Calculated properties

W7Ru (C2/m); HISS; cell volume per atom 15 Å³ per atom
Ni<sub>2</sub>CoScB<sub>2</sub> (Cccm); r2SCAN; formation energy -0.5 eV per atom
Sr<sub>4</sub>Br<sub>3</sub>ClI<sub>4</sub> (P1); DD-RSH-CAM; calculated band-gap energy 6.5 eV
Bi2STeBr2 (P3m1); r2SCAN+rVV10; electron effective mass m* 0.60 m_0
SnTiTe<sub>4</sub> (P3m1); rVV10; cell volume per atom 31 Å³ per atom
Zn<sub>3</sub>S<sub>2</sub>Se (P31m); r2SCAN (remark: without LO-TO splitting); highest optical phonon frequency at Γ 322 1/cm
InCaSrNaBr<sub>6</sub> (R3), constrained to the NaCaCdInBr<sub>6</sub> lattice; PBEsol; minimum optical phonon frequency ω<sub>min</sub> at the Γ point (imaginary modes negative) 37.85 1/cm; one-third of the trace of the high-frequency dielectric tensor 3.697; mean long-wavelength refractive index 1.923; refractive index difference n<sub>e</sub> − n<sub>o</sub> -0.038
ordered Ga<sub>0.25</sub>Al<sub>0.75</sub>N (C2/m), ε<sub>biax</sub> = -1% in the (001) plane; r2SCAN; E(ε) − E(0) 3.279 meV/atom; average in-plane normal stress (+ tensile, − compressive) -6.023 GPa
Gd3ScO (Pm-3m), -1.2% biaxial strain in the (001) plane; PBEsol (remark: not the ground state); cell volume per atom 22 Å³ per atom
ordered AgGa<sub>2.5</sub>Al<sub>0.5</sub> (I4/mmm); HSE06; calculated band-gap energy 0.0 eV
Hf2MnFeRu4 (I4/mmm); PET-OMat-S (machine-learned potential); cell volume per atom 15 Å³ per atom
yttrium scandate (Imma), at a pressure of 15 GPa; r2SCAN+D3(BJ)-ATM; minimum optical phonon frequency ω<sub>min</sub> at the Γ point (imaginary modes negative) -121.6 1/cm; one-third of the trace of the high-frequency dielectric tensor 4.398; mean long-wavelength refractive index 2.097
MnAl (Cmcm); PBEsol+SOC; net spin moment 1.3 Bohr magnetons per atom
Ti₄MoWAl₆ (C2/m), -0.8% [010] uniaxial strain; r2SCAN (remark: without LO-TO splitting); highest optical phonon frequency at Γ 363 1/cm
In3Ga3Sb2As4 (Cm); LDA (remark: doubtful: it includes the strain energy of another functional's geometry); formation energy -0.2 eV per atom
ordered Ga<sub>0.5</sub>Al<sub>0.5</sub>Sb (I-42d); r2SCAN+rVV10; cell volume per atom 29 Å³ per atom
B6O (R-3m), at 6 GPa; optPBE-vdW; cell volume per atom 7 Å³ per atom; vs observed: B6O (R-3m) at ambient pressure: volume = 7.37 Å³/atom (diffraction)
PdSrH<sub>6</sub> (R-3m); WC; cell volume per atom 10 Å³ per atom
PNO (P3<sub>2</sub>); TM; formation energy -1.2 eV per atom; vs observed: PNO (alloy, I-42d): formation enthalpy = -371.7 kJ/mol (298 K, high-temperature solution calorimetry in sodium molybdate melt)
CaInP (P3m1); BLYP+D3; hole eff. mass (directional harmonic avg.) 0.224 m_0
Al<sub>5</sub>Rh<sub>4</sub>Nb (P4/mmm); r2SCAN; crystal density 7.645 g/cm³; mean nearest-neighbour distance 2.599 Å; cell length a 2.959 Å; c 15.87 Å; mean distance d<sub>avg</sub> of the 8 nearest atoms from the Rh site 2.573 Å
CaNaAsO<sub>4</sub> (I-4); SCAN; calculated band-gap energy 4.3 eV
HfNbV2N4 (P3m1); PBEsol; minimum optical phonon frequency ω<sub>min</sub> at the Γ point (imaginary modes negative) 108.7 1/cm; phonon-limited in-plane resistivity ρ<sub>ab</sub> at 300 K 19.63 μΩ·cm; c-axis electron-phonon resistivity at 300 K 181.8 μΩ·cm; electron-phonon coupling parameter 0.183; electronic MFP λ<sub>e</sub> (T = 300 K) 8.281 nm
Pt<sub>2</sub>Ti<sub>2</sub>S<sub>7</sub>Te (Cm); PBEsol; polycrystalline shear modulus in the Voigt-Reuss-Hill approximation 26.78 GPa; E<sub>Hill</sub> 68.10 GPa; maximum phonon frequency at Γ (simulation cell) 420.5 1/cm; polycrystalline Poisson's ratio ν (Hill average) 0.271; v<sub>L</sub> (polycrystal) 3.771 km/s; S-wave velocity of the polycrystalline material 2.112 km/s
Zn<sub>2</sub>HgMgS<sub>4</sub> (P-4m2); r2SCAN; formation energy -1.0 eV per atom
SnMg<sub>6</sub>S<sub>8</sub> (Fm-3m); SCAN; calculated band-gap energy 1.8 eV
chalcopyrite MgSiSb<sub>2</sub>; PBEsol; bulk modulus B<sub>0</sub> 47 GPa
Ta4Cr3 (I4/mmm); r2SCAN; minimum optical phonon frequency ω<sub>min</sub> at the Γ point (imaginary modes negative) 33.90 1/cm
NiPdGe<sub>2</sub> (Pmc2<sub>1</sub>), constrained to the CoNiGe<sub>2</sub> lattice; PBEsol; calculated band-gap energy 0.0 eV
Ga<sub>3</sub>InPAs<sub>3</sub> (R3m), +3% strain applied along the [1-100] axis; r2SCAN+rVV10; cell volume per atom 24 Å³ per atom
Cs4ClBr3 (Pm-3m); r2SCAN (remark: without LO-TO splitting); highest optical phonon frequency at Γ 82 1/cm
TiCu<sub>4</sub>Se<sub>4</sub> (I-42m); PET-OMat-S (machine-learned potential); minimum optical phonon frequency ω<sub>min</sub> at the Γ point (imaginary modes negative) 59.69 1/cm; directionally averaged lattice thermal conductivity κ<sub>L</sub> at 300 K 2.095 W/(m K); lattice thermal conductivity perpendicular to the c axis at 300 K 2.230 W/(m K); lattice thermal conductivity in the c direction at 300 K 1.826 W/(m K); isotropic average of the lattice thermal conductivity tensor at 300 K in the absence of isotopic disorder 2.102 W/(m K)